Computed values

At the DFT (PBE) level, monoclinic PtPdCo₂Si₄ in #6 (-3% [010] uniaxial strain) shows a cell parameter a of 5.374 Å, a lattice constant b of 3.314 Å, a length of lattice vector c of 6.002 Å, a density of 8.262 g/cm3, an average nearest-neighbour interatomic distance of 2.325 Å and a shortest Pt nearest-neighbour distance of 2.436 Å.
At the DFT (PBE) level, tetragonal NbW₂Mo in #99 shows a density of electronic states g(E) within roughly 0.2 eV on either side of the Fermi level of 0.451 states/eV per atom and an average electron speed at the Fermi level of 7.401 10⁵ m/s.
At the revPBE+D3(BJ) level, rhombohedral ordered Ba₀.₅Ca₀.₅F₂ in #166 shows a V/N of 17.5 A^3/atom.
At the revPBE level, tetragonal ReMoO₆ in #129 (remark: doubtful: it includes the strain energy of another functional's geometry) shows a ΔH_f of -1.63 eV per atom.
According to DFT (PBEsol), stannite Cu2MnSnSe4 in I-42m (on the lattice of Cu2HgSnSe4) has a magnetic moment per atom of 0.60 μ_B/atom.
According to DFT (PBEsol), NbTiO4 in P4/mmm (-0.8% uniaxial strain along [001]) has a density of electronic states g(E) within roughly 0.2 eV on either side of the Fermi level of 0.616 states/eV per atom, a DOS spin polarization near E_F of 90.94 %, a highest spin magnetic moment among all atomic sites of 0.374 μ_B, an E(ε) − E(0) of 1.047 meV/atom and a uniaxial stress (tension positive) of -4.245 GPa.
According to r2SCAN meta-GGA, trigonal TaMoN₂ in #164 has a V/N of 10.4 A^3/atom.
At the r2SCAN meta-GGA level, hexagonal ordered In₀.₅Al₀.₅N in #187 (in the unit cell of ScAlN₂) shows an average electron effective mass of 0.20 m_e.
According to SevenNet-l3i5 (machine-learned potential), orthorhombic SrTaNb₂O₆ in #38 has a V/N of 13.2 A^3/atom.
According to DFT (PBEsol), a sheet of ZrSe2 has an average nearest-neighbour interatomic distance of 2.674 Å, a height difference Δz between the highest and lowest atoms of 3.159 Å, a cell parameter a of 3.737 Å and an average nearest-neighbor distance at the 3-coordinate Se site of 2.674 Å.
According to TPSS, hexagonal PtS in #194 (remark: doubtful) has an average electron speed at the Fermi level of 4.177 10⁵ m/s.
According to r2SCAN meta-GGA, monoclinic Al₂ScInN₄ in #10 (+0.8% [001] uniaxial strain) has a cell parameter a of 5.265 Å, a lattice constant b of 3.054 Å, a length of lattice vector c of 5.376 Å, a density of 5.499 g/cm3, an average nearest-neighbour interatomic distance of 2.119 Å and a shortest Al nearest-neighbour distance of 2.068 Å.
According to DFT (PBEsol), In2Al3P3As2 in R3m (+0.8% biaxial strain in the (0001) plane) has a V/N of 23.6 A^3/atom.
At the DFT-LDA level, trigonal ordered Mg₀.₅Zn₀.₅Se in #156 (+1.6% equibiaxial strain in (0001), other strain components zero) shows a calculated E_g^dir of 1.337 eV.
At the DFT (PBEsol) level, orthorhombic TaOS in #31 shows a ΔH_f of -1.68 eV per atom.
At the DFT (PBEsol) level, Co4NiGe in P-6m2 (at 5 GPa) shows a density of electronic states g(E) within roughly 0.2 eV on either side of the Fermi level of 1.297 states/eV per atom, a DOS spin polarization near E_F of -61.27 % and a highest spin magnetic moment among all atomic sites of 1.456 μ_B.
According to r2SCAN meta-GGA, trigonal MoWCrN₃ in #156 has an average nearest-neighbor distance at the 6-coordinate Mo site of 2.181 Å.
According to DFT (PBE), rhombohedral Ta₂SiS₂ in #166 (under biaxial strain of -0.5% in the (0001) plane) has a density of electronic states g(E) within roughly 0.2 eV on either side of the Fermi level of 0.347 states/eV per atom.
According to PBE0, cubic K₂RbBiI₆ in #225 has a calculated band-gap energy of 4.27 eV.
According to MACE-MPA-0 (machine-learned potential), orthorhombic W₂IrPt in #25 (ε = +3% along [010], all other strain components zero) has an E(ε) − E(0) of 23.07 meV/atom and a uniaxial stress (tension positive) of 15.30 GPa.
At the DFT (PBEsol) level, tetragonal BaSrHf₂O₆ in #123 (+1.2% [001] uniaxial strain) (remark: doubtful) shows a harmonic average of the effective mass of holes over crystal directions of 1.191 m_e.
At the DFT (PBE) level, hexagonal ordered Ta₀.₄Nb₀.₆N in #187 (under biaxial strain of -1.5% in the (0001) plane) shows a lowest zone-center optical phonon frequency (negative if imaginary) of 92.28 cm-1.
According to PBE+D3(BJ), Al2PBr in R3m has a harmonic average of the effective mass of holes over crystal directions of 0.421 m_e, an arithmetic mean of the Voigt and Reuss shear moduli of 12.13 GPa, a Hill Young's modulus E_H of 31.54 GPa, an elastic stiffness c11 of 63.72 GPa and an elastic stiffness c12 of 23.96 GPa.
According to PET-OMat-S (machine-learned potential), monoclinic CoPtPdNi in #6 has a lowest zone-center optical phonon frequency (negative if imaginary) of 79.92 cm-1.
At the DFT (PBE) level, orthorhombic GdFePt in #74 (under biaxial strain of +2.4% in the (001) plane) shows a magnetic moment per atom of 3.09 μ_B/atom.
According to GFN1-xTB (tight binding), beta-Si3N4 in P63/m (+3.6% uniaxial strain along [1-100]) has a V/N of 11.5 A^3/atom. Measurements on unstrained Si3N4 (P63/m) find a volume of 10.39 Å³/atom (150 K, diffraction).
At the PET-OMat-S (machine-learned potential) level, Ba2HfZrO6 in P4/mmm shows a V/N of 15.0 A^3/atom.
At the DFT-LDA level, tetragonal Pb₂ZrTiO₆ in #123 (initial symmetry P4/mmm) shows a harmonic average of the effective mass of holes over crystal directions of 0.432 m_e.
At the PBE+D3(BJ) level, zinc-blende GaN in F-43m (+1.5% biaxial strain in the (001) plane, other dimensions held) shows a ⟨ε_∞⟩ of 6.359 and a long-wavelength index of refraction (isotropic average) of 2.522. Experiment gives unstrained GaN (zinc blende, F-43m) an electronic permittivity of 5.35 (single crystal, 300 K). Experiment gives unstrained GaN (zincblende, F-43m) a refractive index of 2.3 (at 1550 nm).
According to DFT (PBEsol), monoclinic GaAl₃P₃As in #8 (under biaxial strain of +2% in the (001) plane) has an average electron effective mass of 0.40 m_e.
At the r2SCAN meta-GGA level, MoReS2Se2 in P3m1 shows a calculated band-gap energy of 0.00 eV.
At the PET-MAD-S 1.6 (machine-learned potential) level, hexagonal ordered Ta₀.₅Nb₀.₅N in #187 (under biaxial strain of +2% in the (112̄0) plane) shows a lowest zone-center optical phonon frequency (negative if imaginary) of 142.3 cm-1.